Compound, Symmetry, Case, Theory, V/N [Å³ per atom], experimental value
GeSiS2Se2, C2, -, DFT (PBEsol), 25, -
Mg4GeSiO8, P3m1, -0.8% uniaxial strain along [0001], DFT (PBEsol), 11, -
Al2Ti5C3 MAX phase, -, +1.5% biaxial strain in the (0001) plane, r2SCAN meta-GGA, 13, -
InYN2, P4/mmm, +2% biaxial strain in the (001) plane, r2SCAN meta-GGA, 14, -
3C-silicon carbide, F-43m, at 10 GPa, non-SCC DFTB (tight binding), 10, SiC (F-43m) at ambient pressure: volume 10.35 Å³/atom (diffraction)
VTiSi2, Pmmm, -, r2SCAN meta-GGA, 14, -
ordered In0.75Ga0.25N, C2/m, +0.8% biaxial strain in the (001) plane, GFN1-xTB (tight binding), 14, -
ordered Hf0.5Zr0.5Se2, P-3m1, -, PET-OMat-S+D3(BJ) (machine-learned potential), 24, -
hexagonal cesium magnesium trichloride, P63/mmc, -, optB88-vdW, 27, -
SnNi4V4Si3, P-43m, -1.6% uniaxial strain along [111], MACE-MPA-0 (machine-learned potential), 14, -
Zn3Cd3S5Te, P3m1, -, DFT (PBE), 25, -
SnCdCu2O4, P4mm, -, rev-vdW-DF2, 14, -
MgCdZnO3, P21, +1.5% biaxial strain in the (001) plane, r2SCAN meta-GGA, 13, -
NbW, Cmmm, -, RPBE, 17, -
HgCdSeTe, R3m, -, PBE+D3(BJ), 32, -
GeTi2C2Sn, P3m1, -, DFT-LDA, 16, -
In6AsSb5, P3m1, -, DFT-LDA, 33, -
B3 magnesium sulphide, -, -, DFT (PBEsol), 23, MgS (Fm-3m): volume 17.61 Å³/atom (diffraction)
In3Ga2AlSb6, Cm, -, MACE-MPA-0+D3(BJ) (machine-learned potential), 32, -
Hf3C2, P63/mmc, -, DFT (PBEsol), 15, -
6H-cadmium(II) iodide, P3m1, -, SevenNet-l3i5+D3(BJ) (machine-learned potential), 35, CdI2 (R-3m): volume 35.47 Å³/atom (diffraction)
Al3Ga3N2P4, Cm, -1.6% biaxial strain in the (010) plane, SevenNet-0+D3(BJ) (machine-learned potential), 17, -
Cd2PF, R-3m, at 10 GPa, DFT (PBEsol), 15, -
PdPt4, C2/m, +1% biaxial strain in the (001) plane, MACE-MPA-0 (machine-learned potential), 16, -